With PBE, we obtain for a (001)-oriented slab of SnO2 (thickness ≈ 8 Å, Ge substituted for the outermost Sn) a computed VBM–CBM gap of 0.51 eV.
With PBEsol, we obtain for the (110) chalcopyrite GaAgS2 surface (I-42d, tetragonal) (10.0 Å thin film) a computed VBM–CBM gap of 1.59 eV. In experiments on bulk GaAgS2 (I-42d), the band gap is 2.7 eV (300 K, thermal gap).
With r2SCAN+rVV10, we obtain for HfZr7N8 (C2/m) a computed VBM–CBM gap of 0.00 eV.
With r2SCANh, we obtain for SnRbCsClI5 (Imm2, orthorhombic) a computed VBM–CBM gap of 1.01 eV.
With PBE, we obtain for Si3C2Sn (P1) a computed VBM–CBM gap of 0.00 eV.
With HSE06@PBE, we obtain for the (010) AlGa3N2P2 surface (Cm, monoclinic) (5.3 Å thin film) a computed VBM–CBM gap of 1.91 eV.
With PBE, we obtain for a free-standing 2D crystal of WTaS2Se2 (Pm, monoclinic) (layer count 1) a computed VBM–CBM gap of 0.00 eV.
Calculations on Mo2WTaGe4Si4 (Imm2, orthorhombic) with r2SCAN yield a computed VBM–CBM gap of 0.00 eV.
Calculations on the (11-20) Sr2H3I surface (P-3m1, trigonal) (10.6 Å thin film) with HSE06 yield a computed VBM–CBM gap of 3.09 eV.
Calculations on the (010) surface of MgCd2SeTe2 (Cm) (11.2 Å film) with HSE06@PBE yield a computed VBM–CBM gap of 2.39 eV.
With HSEsol, we obtain for a (100)-oriented slab of SiO2 (thickness ≈ 8 Å, Se substituted for the outermost O) a computed VBM–CBM gap of 0.00 eV.
Calculations on WGeSi (I4mm, tetragonal) with TPSS yield a computed VBM–CBM gap of 0.00 eV.
Calculations on the (110) surface of zinc-blende MgSe (F-43m) (10.5 Å film) with rSCAN yield a computed VBM–CBM gap of 3.25 eV. As measured, bulk MgSe (zinc blende, F-43m) has a band gap of 4.05 eV (300 K).
Calculations on the (001) surface of Ni3Al4 (C2/m) (12.4 Å film) with RPBE yield a computed VBM–CBM gap of 0.00 eV.
With PBE, we obtain for the (001) MnLaSi2 surface (Cmcm, orthorhombic) (8.1 Å thin film) a computed VBM–CBM gap of 0.00 eV.
With PBE, we obtain for Ca15Sr2Ba (C2/m, monoclinic) a computed VBM–CBM gap of 0.00 eV.
With PBEsol, we obtain for the (11-20) GaIn2Sb3 surface (P3m1, trigonal) (9.0 Å thin film) a computed VBM–CBM gap of 0.64 eV.
With PBEsol, we obtain for the (100) monoclinic NiNaO2 surface (7.5 Å thin film) a computed VBM–CBM gap of 0.00 eV.
With HSE06@PBE, we obtain for the (11-20) alpha-AlLiO2 surface (4.2 Å thin film) a computed VBM–CBM gap of 4.13 eV.
Calculations on the (10-10) NiAs-type CrSb surface (3.4 Å thin film) with PBE yield a computed VBM–CBM gap of 0.00 eV. Measurements on bulk CrSb (P63/mmc) find a band gap of 0 eV (a metal, no gap).
With GLLB-SC, we obtain for the (010) Ga6PAs5 surface (Cm, monoclinic) (6.1 Å thin film) a computed VBM–CBM gap of 1.06 eV.
Calculations on InGaO3 (R32, rhombohedral) with HSE06@PBE yield a computed VBM–CBM gap of 3.24 eV. Measurements on InGaO3 (β-Ga2O3 type, C2/m) find a band gap of 3.3 eV (approximate).
Calculations on the (100) PdPtSi surface (I-4m2, tetragonal) (8.2 Å thin film) with PW91 yield a computed VBM–CBM gap of 0.00 eV.
Calculations on the (11-20) wurtzite CdSe surface (4.3 Å thin film) with HSE06@PBE yield a computed VBM–CBM gap of 2.96 eV. As measured, bulk CdSe (P63mc) has a band gap of 1.7 eV (bulk).
Calculations on the (010) Al2GaPAs2 surface (Imm2, orthorhombic) (12.0 Å thin film) with HSE06 yield a computed VBM–CBM gap of 1.78 eV.
Calculations on a free-standing 2D crystal of AsP (C2, monoclinic) (3-layer-thick film) with PBE+D3(BJ) (remark: doubtful: the gap is so narrow that the bands may be crossed or inverted) yield a computed VBM–CBM gap of 0.08 eV. When bulk P0.5As0.5 (alloy, Cmce) is measured, the band gap is 0.26 eV (absorption edge from polarised infrared reflection).
With PBEsol, we obtain for the (11-20) CuSc2GeN4 surface (P-6m2, hexagonal) (6.8 Å thin film) a computed VBM–CBM gap of 0.23 eV.
Calculations on Al2O3 (R-3, rhombohedral) with PBE+D3(BJ) yield a computed VBM–CBM gap of 5.70 eV. Experiment gives Al2O3 (hR10, R-3c) a band gap of 8.7 eV (ceramic, >99% purity).
With RPBE, we obtain for Zn4SeS3 (P-43m, cubic) a computed VBM–CBM gap of 1.75 eV.
Calculations on the (001) MoW2Si6 surface (C222, orthorhombic) (6.6 Å thin film) with rSCAN yield a computed VBM–CBM gap of 0.00 eV.
Calculations on the (11-20) In2NAs surface (P3m1, trigonal) (5.8 Å thin film) with PBEsol yield a computed VBM–CBM gap of 0.34 eV.
Calculations on the (001) Ruddlesden-Popper SnBa2O4 surface (19.9 Å thin film) with HSE06@PBE yield a computed VBM–CBM gap of 3.99 eV.